With TASK, we obtain for AgC2N3 (silver dicyanamide) (Cmcm) a computed energy band gap of 4.12 eV.

With r²SCAN+D3(BJ), we obtain for C13H10N4O5 (C2) (-1.5% biaxial strain in the (010) plane) a computed energy band gap of 2.00 eV.

Calculations on Ga2AlB2P5 (R3m) (R3m order with 43% unlike pairs) with r²SCAN yield a computed energy band gap of 1.02 eV.

Calculations on Ca2CoAu3 (C2/m) with GGA-PBEsol yield a computed energy band gap of 0.00 eV.

With HSE, we obtain for NaCa2Fe2N3 (Cc) a computed energy band gap of 1.75 eV.

Calculations on Cs2U2O7 (C2/m) with B3PW91 yield a computed energy band gap of 3.74 eV.

Calculations on TiTa2VS8 (P2/m) with HSE06+D3(BJ) yield a computed energy band gap of 0.00 eV.

Calculations on zinc-blende cobalt mononitride with DFT-LDA yield a computed energy band gap of 0.00 eV.

Calculations on PdSnTeSe3 (P21) with HSE yield a computed energy band gap of 0.50 eV.

With DD-r²SCANH, we obtain for BaAl4O7 (C2/c) a computed energy band gap of 7.35 eV.

With DD-r²SCANH, we obtain for MgPSe3 (R-3) a computed energy band gap of 3.34 eV.

With r²SCAN+D3(BJ), we obtain for ScSiS3 (R-3) (on the lattice of ScSiSe3) a computed energy band gap of 1.56 eV.

With WC, we obtain for chalcopyrite cadmium silicon phosphide (-0.8% uniaxial strain along [110]) a computed energy band gap of 1.31 eV. Measurements on unstrained CdSiP2 (I-42d) find a band gap of 2.2 eV.

Calculations on FeN3O3Br (P63mc) (at 1 GPa) with rVV10 yield a computed energy band gap of 1.10 eV.

Calculations on YHCl2 (P63/mmc) with GLLB-SC yield a computed energy band gap of 7.00 eV.

Calculations on Ag2CuPTe4 (I-4) with LAK yield a computed energy band gap of 0.20 eV.

With PBEsol0, we obtain for cubic potassium hexachlororhenate (remark: not the ground state) a computed energy band gap of 3.42 eV.

Calculations on V2AlN (P63/mmc) with HSE yield a computed energy band gap of 0.00 eV.

With LDA+SOC, we obtain for Na2Se (Pn-3m) a computed energy band gap of 1.20 eV.

With DD-r²SCANH, we obtain for MgZn2O3 (P-3m1) (+1.6% biaxial strain in the (0001) plane) a computed energy band gap of 4.09 eV. As measured, MgZn2O3 (alloy, P63mc) has a band gap of 3.99 eV (film, optical transmission).

Calculations on In4NAs3 (P3m1) (on the lattice of In4NP3) with M06-SX yield a computed energy band gap of 0.00 eV.

Calculations on C10H34N4Na2O22P4 (P-1) with DFT-LDA yield a computed energy band gap of 4.21 eV.

Calculations on SrB6 (strontium hexaboride) (Pm-3m) with r²SCAN+D3(BJ) yield a computed energy band gap of 0.00 eV. Experimentally, SrB6 (Pm-3m) has a band gap of 1.15 eV (cubic hexaboride, single crystal, ARPES).

Calculations on PbGe3Te4 (R3m) with r²SCANh yield a computed energy band gap of 1.11 eV.